PET-MAD-S 1.6 (machine-learned potential) run on LaYPt4Ge4 (No. 99) finished: volume = 19.0 Å³/atom
PBEsol run on IrCo5 (No. 65), uniaxial strain ε = -3% along [100] finished: mean density of states in a window of roughly ±0.2 eV centred on EF = 1.417 states/eV per atom, spin polarization near the Fermi level = -28.26 %, largest single-site spin moment (m_max) = 1.542 μ_B, ΔE vs. the undeformed cell = 5.948 meV per atom, uniaxial stress σ (positive in tension) = -5.661 GPa
PBEsol run on Ti4Si3Ge (No. 10), P = 15 GPa finished: mean density of states in a window of roughly ±0.2 eV centred on EF = 0.526 states/eV per atom
bond-order (force field) run on Cd2TeSe (No. 115), (001) biaxial strain, ε = -3% finished: min. optical phonon freq. at Γ (imag. as negative) = 77.13 1/cm
PBEsol run on tetragonal AgInS2, (110) biaxial strain, ε = -3% (remark: without LO-TO splitting) finished: top zone-centre optical mode = 324 1/cm
PBE+U run on Rb4CoO3 (No. 2) finished: net magnetic moment μ = 0.38 μB/atom
PBE+U run on Na5Cr2F13 (No. 12) finished: E_f = -2.85 eV atom⁻¹
LDA run on SrHfP2 (No. 166), P = 1.5 GPa finished: mean density of states in a window of roughly ±0.2 eV centred on EF = 0.161 states/eV per atom, Fermi-surface average of vF = 6.407 10⁵ m/s
WC run on hexagonal WO3 (No. 191) finished: volume = 15.1 Å³/atom [experiment: volume = 14.99 Å³/atom (diffraction)]
PBEsol run on YLuO3 (No. 156) finished: volume = 12.7 Å³/atom
PBEsol run on KMgBi (No. 129) finished: lattice constant a = 4.865 angstrom, lattice parameter c = 8.365 angstrom, volumetric mass density = 4.569 g cm⁻³, ⟨dNN⟩ = 3.203 angstrom [experiment: a = 4.881, c = 8.377 Å (295 K, powder X-ray diffraction)]
PBE run on Mg2Cd4ZnSe7 (No. 160) finished: electron effective mass m* = 0.11 m0
PBEsol run on L12 Pd3Fe finished: net magnetic moment μ = 1.09 μB/atom [experiment: saturation moment per atom = 1 μB (Cu3Au type, approximate value)]
PBEsol run on NbP (No. 225) finished: E_f = -0.69 eV atom⁻¹
PBE run on InPtAgGa (No. 216) (remark: doubtful) finished: mean density of states in a window of roughly ±0.2 eV centred on EF = 0.246 states/eV per atom
PBEsol run on TaVCN (No. 160) finished: mean density of states in a window of roughly ±0.2 eV centred on EF = 0.417 states/eV per atom, Fermi-surface average of vF = 4.746 10⁵ m/s
PBEsol+D3(BJ) run on thortveitite-type In2Ge2O7 (C2/m) finished: calculated electronic band gap = 2.00 eV [experiment: band gap = 4.43 eV]
PBE run on zinc-blende ZnS (No. 216) finished: volume = 20.2 Å³/atom [experiment: volume = 19.78 Å³/atom (diffraction)]
LDA run on InB7N8 (No. 35), P = 2 GPa finished: electron effective mass m* = 0.80 m0
PBEsol run on TaNbN2 (No. 174), (0001) biaxial strain, ε = -2.4% finished: strain perpendicular to the (0001) plane = 1.398 %
PBEsol run on Pt2AuAg (P2/m), +0.75% biaxial strain in the (001) plane finished: maximum distance from Au to its first-shell neighbors = 2.833 angstrom, strain perpendicular to the (001) plane = -0.733 %
PET-OMat-S (machine-learned potential) run on Sc2Au2Sn (No. 127) finished: E_f = -0.77 eV atom⁻¹
r2SCAN run on TaN (No. 194) finished: volumetric mass density = 14.99 g cm⁻³, ⟨dNN⟩ = 2.235 angstrom, lattice constant a = 2.907 angstrom, lattice parameter c = 5.901 angstrom, Ta-site bond length averaged over the 6 nearest neighbours = 2.235 angstrom [experiment: a = 3.048, c = 4.918 Å (diffraction); TaN (ε, hexagonal, P-62m): density = 14.3 g/cm³]
GFN1-xTB (tight binding) run on 3R-WS2 (R3m), -1.5% biaxial strain in the (0001) plane finished: calculated minimum direct energy gap = 2.300 eV [experiment: unstrained WS2 (3R, R3m): smallest direct gap = 2.06 eV (77 K, A exciton transition energy, exciton binding not added)]
SevenNet-l3i5 (machine-learned potential) run on YAlO3 (No. 167) finished: E_f = -3.28 eV atom⁻¹ [experiment: YAlO3 (perovskite, Pnma): formation enthalpy = -1813.4 kJ/mol, or -3.7589 eV/atom (298 K)]
mBJ run on MgZn2O3 (No. 44) finished: electron effective mass m* = 0.38 m0
PBE+D3(BJ) run on Al3PAs2 (No. 156), +2.4% biaxial strain parallel to (0001), zero out-of-plane strain finished: ΔE vs. the undeformed cell = 14.35 meV per atom, average in-plane normal stress (+ tensile, − compressive) = 4.173 GPa
PBEsol run on HfTi4C2N3 (R3m), -0.5% biaxial strain in the (0001) plane finished: volume = 9.9 Å³/atom
TPSS run on rock-salt NaH, uniaxial strain ε = +2.4% along [001] (remark: doubtful) finished: hole conductivity effective mass (directional harmonic mean) = 1.512 m0
PBE run on MgCdS2 (No. 166), (0001) biaxial strain, ε = +1.5% finished: volume = 19.7 Å³/atom
PBE run on MoZrC2 (P3m1) finished: mean density of states in a window of roughly ±0.2 eV centred on EF = 0.464 states/eV per atom
PBE+D3(BJ) run on InB6N7 (Fmm2) finished: volume = 9.9 Å³/atom